Computed values

Crystal & Symmetry & System & Method & Remark & Electron affinity [eV] & experiment \\
\hline
(11$\bar{2}$0) BeZn$_2$Se$_2$Te surface & P3m1 & t$_{film}$ = 9.9 Å & r²SCAN+D3(BJ) & - & 3.31 & - \\
(11$\bar{2}$0) CsTiO$_6$I surface & P312 & t$_{film}$ = 7.8 Å & PBEsol & - & 5.58 & - \\
(100) Ag$_2$ClBr surface & Fmm2 & t$_{film}$ = 11.2 Å & HSE06 & - & 3.95 & - \\
Mg3Hg2Se5 & I-4m2 & (100) surface, 8.5 Å film & r²SCAN+rVV10 & - & 4.31 & - \\
CdHg2Zn2Se5 & Imm2 & (010) surface, 8.3 Å film & HISS & - & 4.21 & - \\
SnGeBi$_4$Te$_8$ & - & atomically thin sheet & HSE06 & - & 4.20 & - \\
(101) Pb$_2$SSe surface & P4/nmm & t$_{film}$ = 12.3 Å & r²SCAN+SOC & doubtful: this method may have relaxed the cell to another structure than the given one & 3.72 & - \\
(110) Ga$_2$GeTe surface & I$\bar{4}$2d & t$_{film}$ = 4.2 Å & r2SCAN & - & 3.86 & - \\
RbAg3Te2 & C2/m & (110) surface, 8.7 Å film & PBEsol & - & 3.01 & - \\
PtSe$_2$Br$_2$ & C2/m & atomically thin sheet, thickness of 3 layers & HSE06+D3 & - & 5.17 & - \\
(010) SrBiO$_2$Br surface & P2$_1$/m & t$_{film}$ = 6.4 Å & PBEsol+D3(BJ) & doubtful: the cell's symmetry or starting geometry may have kept it from a lower structure & 2.07 & - \\
(100) Cs$_2$AgAuCl$_2$Br$_4$ surface & I4/mmm & t$_{film}$ = 7.5 Å & r2SCAN & - & 5.10 & - \\
Sn$_2$PtS$_4$Se$_2$ & - & neutral vacancy on the Se sublattice (VSe) (next to 1 Pt and 2 Sn) in a sheet, 27-atom supercell & r²SCAN+SOC & doubtful & 4.90 & - \\
Sb$_2$SeTe$_2$ & P$\bar{1}$ & atomically thin sheet, thickness of 2 layers & LDA & - & 4.79 & - \\
(111) Ba$_2$OsH$_6$ surface & Fm$\bar{3}$m & t$_{film}$ = 9.2 Å & N12-SX & - & 1.12 & - \\
(110) RuFeP$_4$ surface & P2/m & t$_{film}$ = 7.3 Å & HISS & - & 4.97 & - \\
MoTe$_2$ & P$\bar{6}$m2 & atomically thin sheet, 1 layer thick & TASK & - & 3.57 & MoTe2 (P63/mmc): electron affinity = 4.14 eV (film, 5.6 nm, UPS valence edge combined with the Tauc gap) \\
(001) HfTiSi$_2$O$_8$ surface & Immm & t$_{film}$ = 9.6 Å & LDA & - & 6.48 & - \\
(100) Mg$_5$S$_4$Se surface & I4/mmm & t$_{film}$ = 3.7 Å & HISS & - & 2.95 & - \\
(11$\bar{2}$0) HgZn$_4$Se$_2$Te$_3$ surface & R3m & t$_{film}$ = 6.3 Å & HSE06 & - & 3.52 & - \\
(010) Tl$_2$Cu$_2$HfS$_4$ surface & C2/m & t$_{film}$ = 5.6 Å & HSE06 & - & 3.05 & - \\
(10$\bar{1}$1) LaLuO$_3$ surface & R$\bar{3}$ & t$_{film}$ = 9.6 Å & PBEsol & - & 1.16 & - \\
(001) B-Ta$_2$O$_5$ surface & - & t$_{film}$ = 10.7 Å & HSEsol & - & 5.23 & Ta2O5 (phase not stated): electron affinity = 3.3 eV \\
(100) CaVAs$_2$O$_8$ surface & C2/m & t$_{film}$ = 8.0 Å & r2SCAN & - & 6.51 & - \\
(11$\bar{2}$0) SrPbSe$_2$ surface & R$\bar{3}$m & t$_{film}$ = 8.7 Å & MS0 & - & 2.35 & - \\
(11$\bar{2}$0) MgPbSSe surface & P$\bar{6}$m2 & t$_{film}$ = 6.0 Å & LDA & - & 4.49 & - \\
CsBH4 & F-43m & (001) surface, 3.6 Å film & r²SCAN+D3(BJ) & - & 0.56 & - \\
(110) Cs$_2$SrSn$_2$S$_4$ surface & C2/m & t$_{film}$ = 7.9 Å & r2SCAN & - & 2.47 & - \\
ScAgP$_2$Se$_6$ & P$\bar{3}$1c & atomically thin sheet, thickness of 2 layers & LDA & - & 4.14 & - \\
(100) BaAl$_2$S$_4$ surface & P4/nbm & t$_{film}$ = 11.5 Å & rev-vdW-DF2 & - & 3.15 & - \\
(100) SrO$_2$ surface & Immm & t$_{film}$ = 10.5 Å & HISS & - & 0.73 & - \\
(100) Ba$_2$MgAsSb surface & Cmc2$_1$ & t$_{film}$ = 9.5 Å & HISS+SOC & - & 2.56 & - \\